First-principles data

According to DFT (LDA), Mg2TiGeO6 [R3] (-2% biaxial strain in the (0001) plane) has an average volume per atom of 9.5 Å³ per atom.

According to PBE+D3(BJ), ZrPtS2Se2 [P2/m] (remark: without LO-TO splitting) has an ω_max(Γ) of 311 cm⁻¹.

According to DFT-PBE, InGaBi₂ [P3m1] has a formation energy from the elements of 0.04 eV/atom.

Experimentally, unstrained HfO2 (monoclinic, P21/c) has a smallest direct gap of 5.61 eV (powder, 300 K, diffuse reflectance). At the HSE03 level, rutile HfO2 [P42/mnm] (+3% uniaxial strain along [110], other dimensions held) shows a computed minimum direct energy gap of 5.157 eV.

According to GFN1-xTB (tight binding), Ga4Al3PAs6 [R3m] (at 6 GPa) has an average volume per atom of 21.1 Å³ per atom.

At the DFT-PBE level, Si₂Bi₂O [I4/mmm] (under 1 GPa pressure) shows a D(E) averaged from about 0.2 eV below to about 0.2 eV above E_F of 0.357 states/eV per atom.

According to rev-vdW-DF2, Sn₃Pb₅Se₇Te [Pm] has an average volume per atom of 29.3 Å³ per atom.

Experimentally, In2Te3 (F-43m) has a volume of 35.18 Å³/atom (diffraction). According to PBE+D3(BJ), indium(III) telluride (In₂Te₃) [Imm2] has an average volume per atom of 35.5 Å³ per atom.

At the PBE+D3(BJ) level, BaZrTe₆ [Amm2] (+0.75% isotropic strain within the (001) plane) shows an average volume per atom of 30.5 Å³ per atom.

According to SevenNet-0 (machine-learned potential), zirconium monophosphide (ZrP) [Fm3̄m] has a longitudinal sound speed in the polycrystalline material of 6.387 km s⁻¹, a transverse wave speed c_T in a polycrystalline solid of 3.279 km s⁻¹ and a Θ_D (elastic) of 412.4 K.

At the DFT-PBEsol level, Ga2AlSbAs2 [Imm2] shows a lowest ω_opt(Γ) (< 0 if imaginary) of 59.12 cm⁻¹.

At the DFT-PBEsol level, HZO (HfZrO₄) [P2₁] (+2.4% isotropic strain within the (010) plane) shows a strain energy per atom of 10.70 meV per atom and a mean in-plane normal stress in the tension-positive convention of 6.811 GPa.

According to DFT-r2SCAN, RbKFe₂F₈ [Pmmn] has a total magnetic moment per atom of 0.00 μB per atom.

At the AM05 level, high quartz (silica) (remark: doubtful: it includes the strain energy of another functional's geometry) shows an energy difference ΔE with respect to the P43212 phase of -0.36 meV per atom.

According to DFT-r2SCAN, Cu3Fe [Fm-3m] (on the lattice of Ni3Fe) has a total magnetic moment per atom of 0.75 μB per atom.

At the GFN1-xTB (tight binding) level, NbSi₃CGe₃ [R3m] shows a lowest ω_opt(Γ) (< 0 if imaginary) of 56.13 cm⁻¹.

According to PET-OMat-S (machine-learned potential), FePb₂TaO₆ [C2/m] has a lowest ω_opt(Γ) (< 0 if imaginary) of -33.95 cm⁻¹.

At the DFT (LDA) level, Hf8Al2C3N3 [P-3m1] shows a computed VBM–CBM gap of 0.00 eV.

At the DFT-r2SCAN level, Cu₂CdTiSe₄ [I4̄2m] shows a G_Hill of 17.14 GPa, a Young's modulus (Voigt–Reuss–Hill average) of 47.28 GPa, a c11 of 82.01 GPa, a c12 of 58.28 GPa and a c13 of 57.09 GPa.

According to DFT-PBEsol, AuCuAl4 [I422] (-1% uniaxial strain along [001]) has an average volume per atom of 15.9 Å³ per atom.

According to DFT-PBE, KCo₃Sn₃ [Pmmn] has an a-axis lattice constant of 4.205 Å, a b lattice parameter of 7.645 Å and a length of lattice vector c of 8.558 Å.

At the DFT (LDA) level, HfTi3Si4 [Pm] (Pm order with 30% unlike pairs) (remark: doubtful: it includes the strain energy of another functional's geometry) shows an energy per atom referenced to the P21/m atomic arrangement of -4.127 meV per atom.

At the DFT-PBEsol level, In₅Cl₉ [R3̄c] shows a m_e* of 0.54 mₑ.

At the DFT-r2SCAN level, ZrGeSi₂O₈ [P2/m] (biaxially strained by +2% in the (100) plane, cell otherwise fixed) shows a m_e* of 0.61 mₑ.